DFT results

With LDA, we obtain for VSi2 (vanadium silicide) (No. 139) a mean atomic volume of 12.3 A^3/atom. Experiment gives VSi2 (P6422) a volume of 12.82 Å³/atom (diffraction).
Calculations on K2CaMnV2O8 (No. 164) with PET-OMat-S (machine-learned potential) yield an elastic modulus C44 of 9.72 GPa, a Hill-averaged Poisson ratio of 0.329, a longitudinal wave speed c_L in a polycrystal of 5.453 km/s, a v_t (polycrystal) of 2.751 km/s and a Debye temperature (elastic) of 375.8 K.
Calculations on Nb3Mn5Co3Zn (P3m1) (+0.75% uniaxial strain along [0001]) with PBEsol yield a D(E) averaged from about 0.4 eV below to about 0.4 eV above E_F of 1.174 states/eV per atom, an electron spin polarization in an energy window around E_F of -3.55 %, a largest atomic spin magnetic moment of 0.703 μ_B, an E_strain of 0.563 meV/atom and a uniaxial stress (+ tensile, − compressive) of 2.104 GPa.
Calculations on SnMoS4 (tin molybdenum sulfide) (No. 8) with mTASK yield a calculated E_g^dir of 1.147 eV.
Calculations on K2SrCd2Te4 (C2/m) with LMBJ yield a calculated E_g^dir of 2.343 eV.
Calculations on PN2F5 (No. 71) with G0W0+BSE yield an electron–hole binding energy of the lowest direct excitonic state of 6.130 eV, a photon energy of the first optically allowed exciton resonance of 10.38 eV and a refractive index at 589 nm including excitonic effects of 1.313.
Calculations on intermetallic HfIrCu (No. 63) with PBEsol (remark: without LO-TO splitting) yield a highest phonon wavenumber at q = 0 (without LO–TO splitting) of 240 cm-1.
With HSE06, we obtain for CaIn2O4 (I4/mmm) a calculated electronic band gap of 1.90 eV. When CaIn2O4 (orthorhombic, Pnma) is measured, the band gap is 3.88 eV (powder, diffuse reflectance).
With LDA, we obtain for FeRhPd (P4/nmm) a D(E) averaged from about 0.2 eV below to about 0.2 eV above E_F of 1.154 states/eV per atom, an electron spin polarization in an energy window around E_F of 5.10 %, a largest atomic spin magnetic moment of 2.584 μ_B, a magnetocrystalline anisotropy K per atom (K > 0 for an easy axis) of 0.030 meV/atom, a MAE density (easy axis if positive) of 0.358 MJ/m³ and a μ_orb of the most magnetic element of 0.082 μ_B.
Calculations on Hf2SiGeO8 (No. 119) with SCAN+rVV10 yield a harmonic mean of the directional hole effective masses of 2.545 m_0 and a median energy of optical transitions of 10.22 eV.
Calculations on SnAu2H8 (P-1) (+1.6% uniaxial strain along [100], other dimensions held) with r2SCAN+D3(BJ) yield an E_strain of 0.199 meV/atom and a uniaxial stress (+ tensile, − compressive) of 0.682 GPa.
Calculations on cubic Mg2Ge (-1% uniaxial deformation along [001]) with SevenNet-0 (machine-learned potential) yield an E_strain of 0.388 meV/atom and a uniaxial stress (+ tensile, − compressive) of -0.564 GPa.